PbCoS2 (P4/nmm), spins alternating (100) planes by AM05 (remark: doubtful) -> highest spin magnetic moment among all atomic sites 0.000 μB
PuPd2Si2 (I4/mmm), +2.4% biaxial strain in the (110) plane, other dimensions held by HSE (remark: doubtful: the result may have an error that comes from the set-up or the analysis) -> highest spin magnetic moment among all atomic sites 4.859 μB
BaInVF6 (P3m1), spins up-up-down by r²SCAN -> highest spin magnetic moment among all atomic sites 1.523 μB, E − E(FM start) 0.003 meV per V atom
W2VSnS8 (Imm2), -1.5% biaxial strain in the (010) plane by HSE12s -> highest spin magnetic moment among all atomic sites 1.635 μB
orthorhombic yttrium orthochromite by LDA+U (remark: not the ground state) -> highest spin magnetic moment among all atomic sites 2.792 μB; vs experimental value: ordered moment = 2.45 μB (orthorhombic perovskite, for Cr, 12 K, neutron powder diffraction)
TiAlSe3 (Pnma) by HSE -> highest spin magnetic moment among all atomic sites 0.920 μB
La6Mn2InGaS14 (P3), spins alternating (0001) planes by GGA-PBEsol -> highest spin magnetic moment among all atomic sites 4.014 μB, energy relative to the FM-initialized state -189.2 meV per Mn atom
Co2PdSiO4 (Fmm2), -1.5% biaxial strain in the (001) plane by GGA-PBEsol -> highest spin magnetic moment among all atomic sites 2.255 μB, E_strained − E_unstrained 2.170 meV per atom, mean in-plane stress (negative in compression) -2.051 GPa
RhAgP2O8 (C2/m), +3% biaxial strain in the (001) plane by HSE -> highest spin magnetic moment among all atomic sites 0.645 μB
Fe2Pt3Pd2 (C2/m), spins 120° spiral by r²SCAN -> highest spin magnetic moment among all atomic sites 3.378 μB, energy referenced to the calculation started from parallel spins 235.4 meV per Fe atom
CuAlF6 (P-3), -0.8% biaxial strain in the (0001) plane by GGA-PBEsol (remark: doubtful) -> highest spin magnetic moment among all atomic sites 0.953 μB, E_strained − E_unstrained 0.624 meV per atom, mean in-plane stress (negative in compression) -0.471 GPa
Mn6Te5S (R3), +1.6% uniaxial strain along [11-20] by DFT-LDA -> highest spin magnetic moment among all atomic sites 4.246 μB
Rb2MnF4 (Fmmm) by GGA-PBEsol -> highest spin magnetic moment among all atomic sites 4.385 μB
hexagonal uranous-uranic oxide, started as Amm2 by optB86b-vdW+U -> highest spin magnetic moment among all atomic sites 0.764 μB
CrAsS4 (C2/m), started as C2 by TASK -> highest spin magnetic moment among all atomic sites 3.271 μB
La4Ni3PtO10 (P-1), -3% biaxial strain in the (001) plane, other dimensions held by HSE -> highest spin magnetic moment among all atomic sites 1.704 μB, E_strained − E_unstrained 25.20 meV per atom, mean in-plane stress (negative in compression) -10.61 GPa
KRhF6 (R-3) by rSCAN -> highest spin magnetic moment among all atomic sites 0.999 μB
BaCrS2 (P4/nmm), spins up-down-up-down by GGA-PBEsol -> highest spin magnetic moment among all atomic sites 3.194 μB, E − E(FM start) -20.86 meV per Cr atom
Li2EuGeS4 (I-42m), +1.5% biaxial strain in the (100) plane, other dimensions held by r²SCAN -> highest spin magnetic moment among all atomic sites 6.554 μB
MnRh3Ga2 (P-3m1), spins parallel by GGA-PBEsol -> highest spin magnetic moment among all atomic sites 3.573 μB, density of states within about 0.4 eV of the Fermi energy 0.377 states/eV per atom, spin polarization P close to the Fermi level 37.66 %
CsRbNiBr5 (Imm2) by GGA-PBEsol -> highest spin magnetic moment among all atomic sites 0.642 μB
TlNiRhCl6 (P-31m) by rev-vdW-DF2 -> highest spin magnetic moment among all atomic sites 1.391 μB
Mn2S3 (R-3c), -1.5% biaxial strain in the (0001) plane by HSE -> highest spin magnetic moment among all atomic sites 3.423 μB
ordered MnClBr0.5I0.5 (R3m), +1% uniaxial strain along [0001] by HSE -> highest spin magnetic moment among all atomic sites 4.582 μB
CeCuHf2N4 (Cmcm) by HISS -> highest spin magnetic moment among all atomic sites 0.915 μB
Mn3IrRhSe8 (Cm) by HSE12s (remark: not the ground state) -> highest spin magnetic moment among all atomic sites 4.570 μB
C10H24Cu2N4O8 (P-1), at 4 GPa by r2SCAN+D3(BJ)+SOC (remark: not the ground state) -> highest spin magnetic moment among all atomic sites 0.609 μB, magnitude of the largest atomic orbital magnetic moment 0.043 μB
HfZrVS6 (P3m1) by HSE -> highest spin magnetic moment among all atomic sites 1.184 μB
Fe2BiSbO8 (Immm) by GGA-PBEsol -> highest spin magnetic moment among all atomic sites 1.799 μB
Cr4SnS8 (F-43m), spins parallel by HSEsol -> highest spin magnetic moment among all atomic sites 3.020 μB
Na2FeGeS4 (C2), spins up-up-down by GGA-PBEsol -> highest spin magnetic moment among all atomic sites 3.132 μB, energy referenced to the calculation started from parallel spins 2.591 meV per Fe atom
CdMoF6 (R-3), +1.6% biaxial strain in the (0001) plane, other dimensions held by PBEsol0 -> highest spin magnetic moment among all atomic sites 1.291 μB